At the DFT-HSE06 level, Sr₄SnGeO₈ (C2/m, #12) shows a computed VBM–CBM gap of 4.55 eV. At the DFT-HSE06 level, the hafnium tungsten silicide Hf₂WSi₆ (C222, #21) shows a computed VBM–CBM gap of 0.00 eV. According to r²SCANh+SOC, the copper mercury aluminum sulfide CuHg₂AlS₄ (I4̄2m, #121) (same cell size and shape as CuHg₂AlSe₄) has a computed VBM–CBM gap of 0.75 eV. At the DFT-HSE06 level, Ga₃Al₂P₃As₂ (Imm2, #44) shows a computed VBM–CBM gap of 2.02 eV. At the WC level, Al₃P₂As (I4̄m2, #119) shows a computed VBM–CBM gap of 1.36 eV. According to B1WC, LiVTe2 (P63/mmc) (+2% biaxial strain in the (0001) plane, other dimensions held) has a computed VBM–CBM gap of 0.83 eV. At the DFT-r2SCAN level, Pb₄GeS₄Se (R3m, #160) (same cell size and shape as Pb₄SnS₄Se) shows a computed VBM–CBM gap of 0.82 eV. At the DFT-HSE06 level, Ge₃S₄Te₂ (P3m1, #156) (same cell size and shape as Sn₃S₄Te₂) shows a computed VBM–CBM gap of 0.00 eV. At the DFT-HSE06 level, SrLaAuSTe₂ (Cmcm, #63) (under biaxial strain of -0.8% in the (001) plane) shows a computed VBM–CBM gap of 1.47 eV. According to DFT-HSE06, HfAuCd₂ intermetallic (F4̄3m, #216) has a computed VBM–CBM gap of 0.00 eV. According to DFT-HSE06, gamma-cesium lead iodide (Pnma, #62) has a computed VBM–CBM gap of 3.25 eV. At the rVV10 level, the niobium cadmium chloride NbCdCl₄ (C2/m, #12) shows a computed VBM–CBM gap of 0.00 eV. At the TASK level, Na2SrPbCl6 (R3) (+1.12% shear strain between [11-20] and [1-100]) shows a computed VBM–CBM gap of 6.04 eV. According to HSE06+D3, TiSe₂Br₂ (C2/m, #12) (same cell size and shape as ZrSe₂Br₂) has a computed VBM–CBM gap of 1.77 eV. According to HISS, RbCdIrBr5Cl (P1) has a computed VBM–CBM gap of 4.16 eV. At the evGW0@PBEsol level, Rb3SbTe3 (R3m) (on the lattice of Cs3SbTe3) shows a computed VBM–CBM gap of 2.40 eV. At the GLLB-SC level, N2SeS2O2 (C2/c) shows a computed VBM–CBM gap of 2.33 eV. According to evGW0@PBEsol, ZrSi₂O₆ (P3̄1m, #162) has a computed VBM–CBM gap of 6.39 eV. According to DFT-HSE06, Ba₂SrCu₆Ga₃ intermetallic (C2/m, #12) has a computed VBM–CBM gap of 0.00 eV. According to DFT-HSE06, δ-Al3Ni2 (P-3m1) (+2.25% shear strain between [0001] and [11-20]) has a computed VBM–CBM gap of 0.00 eV. At the DFT (LDA) level, ScNi5 (F-43m) shows a computed VBM–CBM gap of 0.00 eV. At the DFT (LDA) level, NiAs-type magnesium selenide (P6₃/mmc, #194) shows a computed VBM–CBM gap of 2.19 eV. As measured, MgSe (zinc blende, F-43m) has a band gap of 4.05 eV (300 K). At the evGW@r²SCAN level, MgMn₅SSe₅ (Cm, #8) (same cell size and shape as Ca₅MgSSe₅) shows a computed VBM–CBM gap of 1.75 eV. According to DSH, the strontium tungsten oxide Sr₂WO₅ (C2/c, #15) (under biaxial strain of -2.4% in the (001) plane) has a computed VBM–CBM gap of 5.21 eV. When unstrained Sr2WO5 (Pna21) is measured, the band gap is 4.0 eV (powder, UV-vis diffuse reflectance).